First-principles data

We ran PBEsol on SiPtO₄ [I4₁md, #109] (remark: doubtful) and found that its average high-frequency dielectric constant is 6.545 and its orientationally averaged refractive index in the long-wavelength limit is 2.558.
When Al₄PAs₃ [P3m1, #156] is calculated with BEEF-vdW, the lowest zone-center optical phonon frequency (negative if imaginary) is 61.26 cm⁻¹.
When La₂S₃ (lanthanum sulfide) [R3̄c, #167] is calculated with PET-OMAD-S (machine-learned potential), the mean atomic volume is 28.8 Å^3/atom. When La2S3 (Pnma) is measured, the volume is 25.78 Å³/atom (diffraction).
When Ga2AlPSb2 [P3m1] (-1.5% uniaxial strain along [1-100]) is calculated with LDA, the density of states within about 0.2 eV of the Fermi energy is 0.046 states/eV per atom.
We ran HSE06 on Sr₄Au₄As₃P [Imm2, #44] and found that its calculated minimum direct band gap is 0.806 eV.
We ran EAM (force field) on Ni₃PtAu₄ [R3̄m, #166] and found that its mean atomic volume is 14.6 Å^3/atom.
When RuPb₂ [I4/mcm, #140] (at 6 GPa) is calculated with rev-vdW-DF2, the mean atomic volume is 20.8 Å^3/atom.
When Ti₂Co₃NiAl₆ [I4mm, #107] (at 3 GPa) is calculated with HISS, the mean atomic volume is 12.4 Å^3/atom.
We ran LDA on ScTi₃N₄ [Cmmm, #65] and found that its mean atomic volume is 9.4 Å^3/atom.
When MgO [I4/m] is calculated with MS1, the mean atomic volume is 14.1 Å^3/atom. As measured, MgO (Fm-3m) has a volume of 9.34 Å³/atom (diffraction).
We ran PBEsol on BaSrAlGa₃O₈ [P3, #143] (remark: doubtful: the cell and its end members may not have kept one structure) and found that its enthalpy of mixing ΔH_mix from the P3̄1m end members BaSrAl₄O₈ and BaSrGa₄O₈ is 1.045 meV/atom.
We ran r²SCAN+D3(BJ) on Ga2Al2Te5Se [Cm] and found that its calculated VBM–CBM gap is 1.13 eV.